Computed values

Calculations on the (110) surface of B2 ZrRu (Pm-3m) with DFT (PBE) yield a surface formation energy of 2.08 J/m^2. With HSE (33% exact exchange) defect energies in mass action, we obtain for 10^19.81 cm⁻³ Cd-doped GaSb from growth at 450 °C and anion share 0.75 a log10 p (cm^-3) of 19.81, a compensating charge density (log10 of the value in cm⁻³) of 15.08 and a dopant supersaturation of 0.0620 eV. Calculations on hexagonal CaMgGa2C6 (P6mm) with DFT (r2SCAN) yield an enthalpy of formation of -0.12 eV per atom. With r2SCAN with spin-orbit coupling, we obtain for Cu3TaTe4 (P-43m) a r2SCAN valence-band split-off energy of 0.277 eV, a r2SCAN spin splitting at the valence band maximum of 1 meV, a r²SCAN spin-splitting energy ΔE at the CBM of 54 meV, an αR (CBM, r2SCAN) of 0.53 eV Å and a r²SCAN single-axis weight of the spin polarisation at the bottom of the conduction band of 50 %. With hybrid DFT (HSE06), we obtain for spinel CdSc2S4 a calculated Eg (direct) of 1.97 eV. In experiments on it, the band gap is 2.3 eV (spinel). With hybrid DFT (HSE06), we obtain for triclinic HgCd2Cl6 (P-1) a calculated energy gap of 4.07 eV. With DFT (r2SCAN), we obtain for tetragonal ReRu3Si2 (P4/mmm) a mean atomic volume of 12.9 Å³/atom. With PBE bands matched to HSE06, with golden-rule ionisation and PBE phonon scattering in an energy-diffusion equation, we obtain for a 1 µm Ga2AsP film with a doping density of 1 × 10^15 cm^-3 a field at which the hole ionization coefficient β equals 10⁴ cm⁻¹ of 0.420 MV/cm. With DFT (PBEsol), we obtain for hexagonal Ni6Sn2GeSi (P-6m2) a mean atomic volume of 13.5 Å³/atom. Calculations on the (110) surface of NiCuBe2 (Fm-3m) with RPBE yield an energy of chlorine adsorption with the revised Perdew–Burke–Ernzerhof (RPBE) functional of -0.98 eV, a ΔE_OH* (RPBE) of -0.58 eV and a difference in adsorption energy (Cl minus OH) calculated with the RPBE functional of -0.40 eV. With r2SCAN+rVV10, we obtain for tetragonal LaPtGe (I41md) a mean atomic volume of 22.8 Å³/atom. Calculations on an impurity atom of calcium in the Ga30In6N36 lattice with VASP (PBE) yield a defect energy level relative to the valence band maximum of 0.2318 eV, a decimal logarithm of the coefficient of hole capture of -5.64 cm³/s, a temperature of the DLTS peak maximum of 103 K and an EPL of 2.17 eV. Calculations on rhombohedral Hf3B6H (R3) (non-spin-polarized) with DFT (r2SCAN) yield an enthalpy of formation of -0.79 eV per atom. Calculations on trigonal RbAl(HPO3)2 (P-3m1) with DFT (r2SCAN) yield a mass density of 2.72 g cm⁻³, an energy relative to the most stable decomposition products of 32 meV atom⁻¹ and a cohesive energy of 4.90 eV per atom. With r2SCAN+rVV10, we obtain for monoclinic Na2ThTe3 (C2/c) a net magnetic moment μ of 0.00 μ_B/atom. Calculations on Lu3NiGa (C2/m) with DFT (r2SCAN) yield a mean atomic volume of 22.0 Å³/atom. With HSE06 configuration-coordinate curves (equal parabolas), with PBE+U band edges corrected to HSE06, we obtain for Hg in Al2Ga34N36 a capture barrier for holes of 0.702 eV. With r2SCAN+rVV10, we obtain for KSiHS (P21/m) a modulus of rigidity of 10.8 GPa and a Young's modulus of 28.6 GPa. Calculations on hexagonal ScIr2 (P63/mmc) with DFT (r2SCAN) yield a mean atomic volume of 16.5 Å³/atom. In the lab, ScIr2 (Fd-3m) shows a volume of 16.53 Å³/atom (diffraction). With our DFT code (PBEsol), we obtain for Si: silicon with 2 O and 2 P added, and 2 Si removed, in charge state +1, structure 4c76b0 an energy change from the start of -2.06 eV. Calculations on rhombohedral MgTiN2 (R-3m) with r2SCAN+rVV10 yield a mean atomic volume of 9.7 Å³/atom. Calculations on tetragonal AuPb2 (I4/mcm) with DFT (PBE) yield a mass density of 12.55 g cm⁻³, an energy relative to the most stable decomposition products of -16 meV atom⁻¹, a cohesive energy of 3.07 eV per atom and a DOS at EF of 0.36 per eV per atom. With DFT (r2SCAN), we obtain for PbFCl-type CaHCl a net magnetic moment μ of 0.00 μ_B/atom. With HSE06+D3, we obtain for triclinic CdAlCl4 (P-1) a calculated energy gap of 3.83 eV.